Simulation summary

- Ba2 Hg1 S5 in Pnma, No. 62: PBE+D3 formation energy from the elements -1.24 eV per atom
- Al2 Y1 in Fd-3m, No. 227: SCAN formation energy from the elements -0.57 eV per atom; vs observed: formation enthalpy -160 kJ/mol (give or take 0.026, at 298 K, by high-temperature Calvet calorimetry)
- calcite CaCO3 in R-3c, No. 167: revPBE+D3 formation energy from the elements -2.27 eV per atom; vs observed: formation enthalpy -1207 kJ/mol (trigonal)
- chalcopyrite CdGeAs2 in I-42d, No. 122: DFT (LDA) formation energy from the elements -0.05 eV per atom; vs observed: formation enthalpy -64.8 kJ/mol, or -0.168 eV/atom
- YbCd6 in I23: r²SCAN, corrected for spin-orbit coupling formation energy from the elements -0.23 eV per atom
- CsH2PO4 in P21/m: HSE06+D3 formation energy from the elements -1.96 eV per atom; vs observed: formation enthalpy -374 kcal/mol, or -2.027 eV/atom (298 K)
- rock salt AgBr in Fm-3m, No. 225: optB88-vdW formation energy from the elements -0.34 eV per atom; vs observed: formation enthalpy -100.4 kJ/mol, or -0.5203 eV/atom (bromargyrite, 298 K)
- Cl4 Cu1 Rb2 in Cmce, No. 64: vdW-DF3-opt2 formation energy from the elements -1.55 eV per atom
- zinc blende GaN: AM05 formation energy from the elements -0.51 eV per atom; vs observed: GaN (P63mc): formation enthalpy -130 kJ/mol (a quantity whose measured values have been debated)
- antifluorite Mg2Ge in Fm-3m, No. 225: RPBE formation energy from the elements -0.26 eV per atom; vs observed: formation enthalpy -0.4 eV/atom (most negative of the published measurements)
- tellurantimony (Sb2Te3): r²SCAN+D3 formation energy from the elements -0.13 eV per atom; vs observed: formation enthalpy -59.05 kJ/mol (powder, 298 K, EMF with glycerol electrolyte)
- alpha-Bi2Mo3O12: HSE06+D3 (remark: D3 may have made this false) formation energy from the elements -1.70 eV per atom
- kamiokite (Fe2Mo3O8): DFT-PBEsol formation energy from the elements -1.69 eV per atom
- alpha-Fe2O3 in R-3c: LAK formation energy from the elements -1.85 eV per atom; vs observed: formation enthalpy -822.2 kJ/mol, or -1.704 eV/atom (trigonal, 293 K)
- type-II clathrate Na3Si17: HSEsol formation energy from the elements 0.01 eV per atom
- Ta5Ge3 in I4/mcm: r²SCAN+D4 formation energy from the elements -0.43 eV per atom
- Bi12SiO20 in I23: r²SCANh formation energy from the elements -1.43 eV per atom
- half-Heusler MnIrSn: SCAN formation energy from the elements -0.31 eV per atom
- olivine-type LiNiPO4: DFT-HSE06 formation energy from the elements -2.22 eV per atom
- Cd1 Cs1 Se3 Sm1 in Cmcm, No. 63: vdW-DF2 formation energy from the elements -1.42 eV per atom
- Cl3 Hg1 Tl1 in Pnma, No. 62: r²SCAN+rVV10 formation energy from the elements -1.02 eV per atom
- Cs1 Ge1 Se4 Sm1 in P212121, No. 19: optB86b-vdW formation energy from the elements -1.19 eV per atom
- paraguanajuatite (Bi2Se3): DFT-PBE formation energy from the elements -0.39 eV per atom; vs observed: formation enthalpy -140 kJ/mol (tetradymite type, 273 K)
- Cu1 Rb1 Se3 Zr1 in Cmcm, No. 63: MS2 formation energy from the elements -1.19 eV per atom
- Ga2 Ge1 S6 Sn1 in Fdd2, No. 43: DFT-PBEsol formation energy from the elements -0.51 eV per atom
- As2 Ba1 Mn2 in I4/mmm, No. 139: optB86b-vdW formation energy from the elements -0.70 eV per atom
- Li2ZnSnSe4 in Pc: DFT-PBE formation energy from the elements -0.82 eV per atom
- Mo1 Pt1 in Pmma, No. 51: rVV10 formation energy from the elements -0.30 eV per atom
- 2H-WSe2 in P63/mmc, No. 194: RPBE (remark: it relaxed far from the starting structure) formation energy from the elements -0.50 eV per atom; vs observed: formation enthalpy -185.3 kJ/mol (298 K)
- NaCl-type NaH: r²SCAN+D4 formation energy from the elements -0.31 eV per atom; vs observed: formation enthalpy -56.3 kJ/mol (rock-salt, 298 K)
- Bi7O5F11 in C2: RPBE formation energy from the elements -1.92 eV per atom
- hexagonal TaSi2: PET-OMATPES (a learned potential that was trained on r²SCAN), at its own relaxed structure and not DFT's formation energy from the elements -0.45 eV per atom; vs observed: formation enthalpy -117 kJ/mol (298 K)